Computed values

Ca2BiO4 (calcium bismuth oxide) (space group Pbam, No. 55) was studied in r²SCAN, where its bare Drude plasma energy equals 1.88 eV, its lowest bare plasma energy over all polarisations equals 1.41 eV, its lowest plasmon excitation energy equals 1.10 eV, its interband absorption onset energy equals 2.45 eV, its above-plasmon transparency window width equals 1.35 eV and its solar absorptivity of the opaque material equals 82 %.
C2H7I3N2O2 (space group P2_1/c, No. 14) was studied in r2SCAN+rVV10, where its C 2p electron count per atom (filled states) equals 2.0, its barycentre of the filled part of the C 2p band referenced to the valence band edge E_v equals -7.06 eV, its H 1s electron count per atom (filled states) equals 0.5, its barycentre of the filled part of the H 1s band referenced to the valence band edge E_v equals -7.97 eV, its O 2p electron count per atom (filled states) equals 4.6 and its barycentre of the filled part of the O 2p band referenced to the valence band edge E_v equals -4.37 eV.
MgZr2Cu6 intermetallic (space group P6/mmm, No. 191) was studied in r²SCAN, where its Zr NQCC (absolute value) equals 28.2 MHz, its highest zero-field quadrupole resonance frequency of the Zr nuclei equals 8.47 MHz, its electric field gradient V_zz at Cu equals 4.82 ×10²¹ V/m², its electric field gradient asymmetry η at the copper nucleus equals 0.78, its Cu NQCC (absolute value) equals 25.6 MHz and its highest zero-field quadrupole resonance frequency of the Cu nuclei equals 14.1 MHz.
Within r²SCAN, Gd3NiGa5 (space group P-62m) is found to have a resistivity–mean free path product along the worst axis of 35.7 ×10⁻¹⁶ Ω m² and a spin polarization of the current of 10 %.
Within r²SCAN, Y8CAs3Se4 (space group R-3m, No. 166) is found to have a CIELAB lightness of 59, a color coordinate a* of -8, a CIELAB b* of -2 and a C*_ab of 9.
Within r2SCAN+rVV10, La2PTe (space group R-3m, No. 166) is found to have a centroid of the occupied Te 5s PDOS (E_F = 0) of -11.79 eV, a Te 5p electron count per atom (filled states) of 4.4 and a centroid of the occupied Te 5p PDOS (E_F = 0) of -3.48 eV.
C6H10O2S (space group Pnma) was studied in r2SCAN+rVV10, where its enthalpy of formation equals -0.23 eV per atom.
Within r²SCAN, Sr8Ag2Ge (strontium silver germanide) (space group Cm, No. 8) is found to have an Ag 4d electron count per atom (filled states) of 9.9, a centroid of the occupied Ag 4d PDOS (E_F = 0) of -4.92 eV, a Ge 4s electron count per atom (filled states) of 1.8, a centroid of the occupied Ge 4s PDOS (E_F = 0) of -7.80 eV, a Ge 4p electron count per atom (filled states) of 4.4 and a centroid of the occupied Ge 4p PDOS (E_F = 0) of -1.45 eV.
Within r²SCAN, FeNiZn2 intermetallic (space group P4/mmm, No. 123) is found to have an avg. Bader charge (Fe) of 0.12 e, an avg. Bader charge (Ni) of -0.24 e and an avg. Bader charge (Zn) of 0.06 e.
Within r²SCAN, triclinic Na4P4O12·4H2O is found to have an electron effective mass of 0.55 mₑ.
Within r2SCAN+U, LiCuPdF6 (lithium copper palladium fluoride) (space group Pc, No. 7) is found to have an enthalpy of formation of -2.00 eV per atom.
Within r²SCAN, Y4MgS5 (yttrium magnesium sulfide) (space group I4/m, No. 87) is found to have an avg. Bader charge (Y) of 1.72 e, an avg. Bader charge (Mg) of 1.71 e and an avg. Bader charge (S) of -1.72 e.
Within r²SCAN, PrMo6Se8 Chevrel phase is found to have a DOS at E_F of 0.56 per eV per atom.
ThSi2-type barium digermanide was studied in r²SCAN, where its atomic volume equals 28.2 A^3/atom. Experiment gives it a volume of 27.76 Å³/atom (diffraction).
Within r²SCAN, CaZr4Pd5 intermetallic (space group P4/mmm, No. 123) is found to have an enthalpy of formation of -0.62 eV per atom.
Pd6Cu5Sn intermetallic (space group Cmmm, No. 65) was studied in r²SCAN, where its N_4d(E_F) of Pd in states/(eV·Pd atom) equals 0.16, its N_3d(E_F) of Cu in states/(eV·Cu atom) equals 0.11, its N_5s(E_F) of Sn in states/(eV·Sn atom) equals 0.054 and its N_5p(E_F) of Sn in states/(eV·Sn atom) equals 0.38.